monoclinic ZrHfSc$_2$N$_2$O$_4$ in C2; DFT (PBEsol); static permittivity: 106
orthorhombic PbAu$_3$Ba$_2$ in Pmm2, same cell size and shape as Ba$_2$Au$_3$Ge; PET-MAD-S 1.6 (machine-learned potential); lowest optical phonon at the zone centre (negative if imaginary): 30.65 cm⁻¹
monoclinic H$_2$SO$_4$ in C2/c, 6 GPa; r2SCAN+D3(BJ); lattice constant a: 7.944 Å; lattice constant b: 4.132 Å; density: 2.697 g/cm³; mean distance to the nearest neighbour: 1.186 Å; shortest distance from O to its first shell of neighbours: 1.005 Å; longest distance from O to its first shell of neighbours: 1.427 Å; vs lab value: H2SO4 (C2/c): a = 8.181, b = 4.696, c = 8.563 Å (113 K, diffraction, on the paper's own axes)
orthorhombic In$_3$SbP$_3$As in Amm2; r2SCAN+rVV10; energy of formation: -0.1 eV/atom
orthorhombic MoTi$_2$NbB$_4$ in Amm2, same cell size and shape as NbW$_2$MoB$_4$; r2SCAN meta-GGA; electron-phonon coupling constant λ: 0.253; electrons' mean free path at 300 K: 11.13 nm
rhombohedral SnCoBa$_2$ in R3m; HSE06 hybrid DFT; net moment: 0.3 μB/atom
cubic GaAuYMg in F-43m, uniaxial strain ε = +1% along [110]; MACE-MPA-0 (machine-learned potential) (remark: without LO-TO splitting); top optical phonon: 191 cm-1
trigonal Mg$_2$SeI$_2$ in P-3m1, same cell size and shape as Mg$_2$SeBr$_2$; r2SCAN+D3(BJ); mean distance to the nearest neighbour: 2.715 Å; mean distance from the I site to its 3 nearest neighbours: 2.786 Å
orthorhombic Ag$_3$Ru$_3$MoW in Amm2, same cell size and shape as WMoRu$_3$Ir$_3$; r2SCAN+SOC; density of states within about 0.2 eV of the Fermi level: 0.608 states/eV per atom
orthorhombic YTeI in Pmmn; optB88-vdW (remark: doubtful); mean electron mass: 0.76 m_e
wurtzite-stannite ZnAg$_2$SiS$_4$; PET-OMat-S (machine-learned potential) (remark: without LO-TO splitting); top optical phonon: 505 cm-1
antiperovskite Mg$_3$NBi; DFT (PBEsol); theoretical smallest direct gap: 0.855 eV